First-principles data

Compound	Symmetry	Theory	Mean atomic volume [A^3/atom]	measured
Mg₅In₆Ga	Immm, orthorhombic	MACE-MPA-0 (machine-learned potential)	23.4	-
Ti3Se3S2Te	Cm	BEEF-vdW	23.9	-
1T-titanium diselenide	P3̄m1, trigonal	optPBE-vdW	22.9	volume = 21.80 Å³/atom (diffraction)
MgCu₂SiS₂Te₂	Fmm2, orthorhombic	HSE	23.0	-
scandium aluminate perovskite	-	r2SCAN+D3(BJ)	9.2	volume = 9.30 Å³/atom (283 K, diffraction)
CaSn₃Se₄	Pm3̄m, cubic	PET-MAD-S 1.6 (machine-learned potential)	27.2	-
ScInAl2N4	P3m1	PET-OMat-S (machine-learned potential)	12.9	-
Y₄RuPt₃	P4/mmm, tetragonal	r²SCAN	20.7	-
Y₂Pt₁₀AlGa₃	Amm2, orthorhombic	GGA-PBEsol	15.6	-
GaAlSe₃	Cmc2₁, orthorhombic	r2SCAN+D3(BJ)	23.2	-
Rh₂Pt	I4/mmm, tetragonal	r²SCAN	14.2	-
CaGaAsO	P63mc	GGA-PBEsol	18.6	-
CaRuIrSi₂	I4̄m2, tetragonal	GGA-PBEsol	16.5	-
Ca₂PF	Pmmn, orthorhombic	GGA-PBEsol	20.8	-
Ti2TaNbN4	I4/mmm	r²SCAN	10.1	-
TiMoSe₄	Cm, monoclinic	rVV10	21.7	-
SrIrSi₂Ge	Fmm2, orthorhombic	GGA-PBEsol	18.6	-
CaMg5AlGa	C2/c	r²SCAN	23.4	-
CeNiSi₄	Cmcm, orthorhombic	HSE	15.9	-
Ta₃CuPd	Fmm2, orthorhombic	r²SCAN	16.2	-
Sr₂AgZn	P4/mmm, tetragonal	DFT-LDA	26.6	-
mercury selenide (HgSe)	Pmmn, orthorhombic	Stillinger-Weber (force field)	32.3	HgSe (F-43m): volume = 27.98 Å³/atom (diffraction)
IrCo7Ni2	C2/m	PET-OMat-S (machine-learned potential)	11.3	-
CsKCuBrCl₆	I4̄m2, tetragonal	GGA-PBEsol	28.3	-
MgHgZn2Se2S2	Cm	OFR2	23.0	-
Hf₂NbB₆	P6/mmm, hexagonal	BLYP	10.1	-
PbCdSn₂Te₂Se₂	Pmmm, orthorhombic	PET-OMat-S (machine-learned potential)	30.0	-
Ca₂RuGa₃	P6₃/mmc, hexagonal	PET-OMAD-S (machine-learned potential)	18.7	-
NbSiC2	Pmn21	r²SCAN	12.2	-
Pt₂Ni₅Al₇	P2/m, monoclinic	GGA-PBEsol	12.5	-
nickel monoboride (NiB)	Pnma, orthorhombic	PET-OMat-S (machine-learned potential)	8.0	NiB (Cmcm): volume = 8.02 Å³/atom (diffraction)
CdZn₄Se₄Te	I4̄m2, tetragonal	Stillinger-Weber (force field)	24.9	-